First-principles data

compound & symmetry & system & method & result & measured \\
\hline
1T-PdSe2 & P-3m1 & - & PET-MAD-S 1.6 (machine-learned potential) & lowest zone-center optical phonon frequency (negative if imaginary) 130.7 cm^-1 & - \\
Ba2CdTe2F2 & P-4m2 & - & DFT-HSE06 & lowest zone-center optical phonon frequency (negative if imaginary) 50.34 cm^-1 & - \\
VMoS$_2$Se$_2$ & P$\bar{6}$m2, hexagonal & - & rVV10 & lowest zone-center optical phonon frequency (negative if imaginary) 28.33 cm^-1 & - \\
FeLiF$_6$ & R$\bar{3}$, rhombohedral & +3.6% shear, axes [0001] and [11$\bar{2}$0] & PBEsol0 & lowest zone-center optical phonon frequency (negative if imaginary) 80.80 cm^-1 & - \\
Ga$_2$CaSe$_2$Te$_2$ & C2, monoclinic & - & DFT-PBEsol & lowest zone-center optical phonon frequency (negative if imaginary) 52.11 cm^-1; average ε$_∞$ 7.931; n$_∞$ (orientational average) 2.816 & - \\
BaCaGa₄O₈ & #44 & - & DFT-r2SCAN & lowest zone-center optical phonon frequency (negative if imaginary) 81.18 cm^-1; average ε$_∞$ 3.317; n$_∞$ (orientational average) 1.821 & - \\
CuBa$_2$ & P$\bar{3}$m1, trigonal & - & DFT-PBEsol & lowest zone-center optical phonon frequency (negative if imaginary) 55.36 cm^-1; phonon-limited basal-plane resistivity at room temperature 42.74 μΩ·cm; phonon-limited resistivity along the c axis at room temperature 45.10 μΩ·cm; dimensionless electron–phonon coupling λ$_{el}$-ph 0.367; conduction-electron mean free path at room temperature 5.727 nm & - \\
Y$_4$AsBiSb$_2$ & Cmmm, orthorhombic & (001)-plane biaxial strain: -2.4% & MACE-MPA-0 (machine-learned potential) & lowest zone-center optical phonon frequency (negative if imaginary) 54.48 cm^-1 & - \\
SnTi2Te6 & P-31m & - & rVV10 & lowest zone-center optical phonon frequency (negative if imaginary) 36.02 cm^-1 & - \\
NbPt4 & I4/m & - & MACE-MPA-0 (machine-learned potential) & lowest zone-center optical phonon frequency (negative if imaginary) 86.63 cm^-1 & - \\
MgTa2O6 & C2/m & - & DFT-PBEsol & lowest zone-center optical phonon frequency (negative if imaginary) -93.76 cm^-1; average ε$_∞$ 4.161; n$_∞$ (orientational average) 2.040 & MgTa2O6 (P42/mnm): refractive index = 2.18 (along c, direct focusing in a polarizing microscope) \\
RuSrP & P4/nmm, tetragonal & -2.4% (001) biaxial strain, out-of-plane dimension fixed & DFT-r2SCAN & lowest zone-center optical phonon frequency (negative if imaginary) 85.85 cm^-1 & - \\